DFT results

C12H10CuN12 (P-1, triclinic), +1.5% biaxial strain in the (001) plane, other dimensions held / r2SCAN+D3(BJ) / average nearest-neighbor distance 1.169 Å / shortest H–neighbor distance in the first coordination shell 1.009 Å / maximum first-shell bond length around hydrogen 1.083 Å
Cs2LiYI6 (Fm-3m, cubic), +2% uniaxial strain along [110], other dimensions held / HSE06 hybrid DFT (remark: doubtful) / m_h* (harmonic average over directions) 0.933 m0
Mg3Hg2S5 (I-4m2, tetragonal) / PET-MAD-S 1.6 (machine-learned potential) / formation energy from the elements -1.1 eV per atom
nitrogen (C2/m, monoclinic), at 2 GPa / PBEsol+D3 / calculated band gap 6.7 eV [measured: N2 (Pa-3): optical gap 8.5 eV (film, 6 K, VUV absorption)]
LuCuO3 (Pm-3m, cubic) / r2SCAN meta-GGA / ν (Hill average) 0.308 / speed of sound (longitudinal, polycrystalline) 6.058 km/s / transverse acoustic velocity v_T in polycrystalline form 3.191 km/s / Debye temperature derived from elastic moduli 487.3 K
β-Al2TiO5 (Cmcm), -1% uniaxial strain along [001] / vdW-DF2 / CBM effective mass 2.60 m0
WMo4Ge3 (I4/mcm, tetragonal) / PET-MAD-S 1.6 (machine-learned potential) / B_0 202 GPa
NaNbSe2 (P-6m2, hexagonal) / r2SCAN meta-GGA / calculated smallest direct gap 1.305 eV
C10H5ClO3 (P-1, triclinic) / r2SCAN+D3(BJ) / maximum first-shell bond length around chlorine 1.736 Å
CsLaCdCl6 (P312, trigonal) / DFT (PBEsol) / CBM effective mass 0.79 m0
C14H12N2O4 (P-1, triclinic), at 6 GPa / r2SCAN+D3(BJ) (remark: doubtful: two programs disagree under rVV10) / m_h* (harmonic average over directions) 4.519 m0
NaO2I (C2/c, monoclinic) / v2-sregTM / CBM effective mass 0.53 m0
VMo2TaS8 (P3m1, trigonal) / r2SCAN meta-GGA / net spin moment 0.1 μB/atom
Zr2Ti2CrN5 (Cm, monoclinic), spins parallel / HSE06 hybrid DFT / net spin moment 0.2 μB/atom
PbMg2S3 (P3m1, trigonal) / r2SCAN meta-GGA / formation energy from the elements -1.2 eV per atom
C20H14N2 (P-1, triclinic), at 2 GPa / DFT-LDA / m_h* (harmonic average over directions) 2.672 m0
Cu3AsS4 (I-42m, tetragonal), at 3 GPa / DFT (PBEsol) / density of electronic states g(E) within roughly 0.2 eV on either side of the Fermi level 0.127 states/eV per atom
Pd6Au5In (P2/m) / DFT (PBEsol) / crystallographic density D_x 15.11 g/cm^3 / average nearest-neighbor distance 2.764 Å / unit-cell parameter a 4.688 Å / b-axis lattice constant 5.920 Å / lattice constant c 6.941 Å / lattice parameter β (conventional cell) 97.32 degrees
Pb2ZnOsO6 (I4/m, tetragonal) / HSE06 hybrid DFT / largest single-site spin moment (m_max) 1.615 μB
HfZr2N2 (Immm, orthorhombic) / PET-OMAD-S (machine-learned potential) / formation energy from the elements -1.7 eV per atom
H5AsCl2 (Imm2) / PBEsol+D3 / arithmetic mean of the Voigt and Reuss shear moduli 3.01 GPa / aggregate Young's modulus Y (VRH) 8.57 GPa / ν (Hill average) 0.424
ZnIn2Se4 (R3m), +2% biaxial strain in the (0001) plane / r2SCAN+D3(BJ) / strain energy E_s 6.804 meV/atom / average in-plane stress (tensile positive) 2.084 GPa
C2Cl4N3P (Cmcm), at 1 GPa / r2SCAN+rVV10 (remark: doubtful) / CBM effective mass 3.34 m0
cadmium(II) sulfide (R3m, rhombohedral), at 1.5 GPa / HSE06 hybrid DFT / volume per atom 25 Å³/atom [measured: CdS (F-43m) at ambient pressure: volume 24.81 Å³/atom (diffraction)]